Simulation summary

According to PBEsol0, N-site C (next to 2 Al) in Al4ScYN6 (Cm, No. 8) (C doping level: 5.56%) (remark: doubtful) has a computed maximum gap around the Fermi energy of 2.385 eV.

According to DFT (r2SCAN), a neutral K-site vacancy in antifluorite K2O (simulation box of 48 atoms) has a total spin magnetic moment of the cell of 1 μB and a largest local magnetic moment (spin contribution) of 0.099 μB.

According to DFT-PBEsol, a neutral H interstitial defect in Zr3CN2 (P-3m1, No. 164) (simulation box of 24 atoms) has a maximum atomic displacement in the host lattice of 0.096 angstrom.

At the PBE0@PBE level, alpha-quartz SiO2 (0001) (slab thickness = 5.5 Å) shows an IP of 10.01 eV. Experiment gives SiO2 (amorphous) an ionisation energy of 9.4 eV.

According to DFT (r2SCAN), As substituting for O in Li8S3O (Pm-3m) (1 in 4) (remark: doubtful: it includes the strain energy of another functional's geometry) has an energy of substitution of 4.33 eV.

According to DFT-PBE, W4Ag2YLaO16 (C2, No. 5) (remark: doubtful: it includes the strain energy of another functional's geometry) has a ΔEf of -2.23 eV per atom.

At the RPBE level, a neutral Ga-site vacancy in GaSc2N3 (P-3m1, No. 164) (simulation box of 24 atoms) (remark: doubtful) shows a total spin magnetic moment of the cell of 0.162 μB and a largest local magnetic moment (spin contribution) of 0.024 μB.

At the rev-vdW-DF2 level, a two-dimensional (2D) nanosheet of ZrHfSe2Te2 (Cm, No. 8) (number of layers: 1) shows a work function of 4.99 eV.

At the HSE06@PBE level, 4H-SnS2 (P63mc) shows a computed direct band gap of 2.206 eV. Experimentally, SnS2 (P-3m1) has a smallest direct gap of 2.88 eV (optical measurement).

At the DFT-PBEsol level, NbTa2C3 (10-10) (P-3m1, No. 164) (slab thickness = 5.4 Å) shows a specific surface energy of 3.64 J/m2.

At the DFT-PBE level, Sn-site Na (next to 6 Te) in Sn3STe2 (P-3m1, No. 164) (1 of 12 replaced) shows a lattice constant a of 4.363 angstrom, a length of lattice vector c of 10.79 angstrom, an average distance from the dopant site to its 6 nearest neighbors of 3.176 angstrom and a volume change per atom of -0.999 %.

At the DFT-PBEsol level, a neutral Al-site vacancy in Al4CuPt (I422, No. 97) (simulation box of 24 atoms) shows an average outward displacement of the defect's nearest neighbors of -0.021 angstrom and a maximum atomic displacement in the host lattice of 0.185 angstrom.

According to DFT-PBEsol, a neutral Hf vacancy in HfTiO4 (C2/m) (36-atom cell) has an average outward displacement of the defect's nearest neighbors of 0.262 angstrom and a maximum atomic displacement in the host lattice of 1.372 angstrom.

According to PBE0@PBE, C (001) (Ia-3, No. 206) (H-passivated thin film, t = 6.7 Å) has a computed energy gap of 4.12 eV. Experimentally, bulk C (phase not stated) has a band gap of 5.47 eV (300 K).

At the DFT-PBEsol level, Al5Co (P2/m, No. 10) shows a lattice constant a of 4.726 angstrom, a b-axis length of 2.811 angstrom and a length of lattice vector c of 6.484 angstrom.

At the DFT-PBE level, a neutral Ge-site vacancy (site 3 of 3) in Ge3Si3N8 (Pm, No. 6) (simulation box of 28 atoms) shows an average outward displacement of the defect's nearest neighbors of 0.075 angstrom and a maximum atomic displacement in the host lattice of 0.175 angstrom.

At the HSE06@PBE level, wurtzite AlAs (11-20) (P63mc, No. 186) (slab thickness = 10.0 Å) shows a computed direct band gap of 2.416 eV. As measured, bulk AlAs (F-43m) has a smallest direct gap of 3.13 eV (Gamma-Gamma).

According to DFT-PBEsol, a film with its surfaces parallel to the (100) planes of CrP (around 8 angstroms thick, outermost phosphorus swapped out for antimony) (remark: doubtful) has a work function of 4.51 eV.

At the DFT-PBE level, Co2VTiSi2 (Pmn21, No. 31) shows a lattice constant a of 3.622 angstrom, a b-axis length of 6.034 angstrom and a length of lattice vector c of 6.876 angstrom.

According to rigid-ion Morse (force field), Sn3SiGe2O12 (P2, No. 3) (remark: doubtful: it relaxed to a cell whose proportions differ from the given one's by over 8%) has a bulk modulus B0 of 12 GPa.

At the DFT-PBEsol level, NiRu2 (11-20) (P-3m1, No. 164) (slab thickness = 3.9 Å) shows a specific surface energy of 2.94 J/m2.

According to DFT (LDA), TiS (11-20) (P-6m2, No. 187) (slab thickness = 8.0 Å) has a nearest-neighbor distance averaged over all atoms of 2.388 angstrom, a vertical distance between the film's topmost and bottommost nuclei of 6.671 angstrom and a shortest interatomic distance d_min of 2.364 angstrom.

At the vdW-DF level, the (010) surface of YPb2VO6 (Amm2) (9.3 Å film) shows an IP of 6.02 eV.

At the DFT-PBEsol level, AlBN2 (R3m) shows a computed direct band gap of 3.815 eV.

At the DFT-PBEsol level, CdPbSTe (11-20) (R3m, No. 160) (slab thickness = 4.3 Å) shows a computed energy gap of 2.11 eV.

At the PET-MAD-S 1.6 (machine-learned potential) level, In5P2As3 (R3m, No. 160) shows a Hill shear modulus of 26.01 GPa, a VRH Young's modulus of 68.08 GPa, a C11 of 100.1 GPa, a C12 of 41.74 GPa, a C13 of 35.52 GPa and a C33 of 108.0 GPa.

At the DFT-PBEsol level, a two-dimensional (2D) nanosheet of MoWSe4 (C2/m, No. 12) (number of layers: 1) shows a CBM depth below vacuum of 3.71 eV.

According to WC, CrB4 (Immm) has a near-Fermi-level density of states (DOS, window half-width ≈ 0.2 eV) of 0.101 states/eV per atom.

At the DFT-PBE level, LuTe (11-20) (P63/mmc, No. 194) (slab thickness = 10.0 Å) shows a near-Fermi-level density of states (DOS, window half-width ≈ 0.2 eV) of 0.630 states/eV per atom.

At the optB88-vdW level, Ta-site Nb in WVTaN3 (P-6, No. 174) (Nb doping level: 25%) shows a near-Fermi-level density of states (DOS, window half-width ≈ 0.4 eV) of 0.569 states/eV per atom.

According to PBE+D3(BJ), a neutral Mo vacancy in WMoS4 (R3m) (24-atom cell) has an average outward displacement of the defect's nearest neighbors of -0.017 angstrom and a maximum atomic displacement in the host lattice of 0.036 angstrom.

According to DFT-PBEsol, the (11-20) surface of AlB2-type TaB2 (P6/mmm) (4.6 Å film) has a computed energy gap of 0.00 eV. When bulk TaB2 (P6/mmm) is measured, the band gap is 0 eV (metallic, no gap).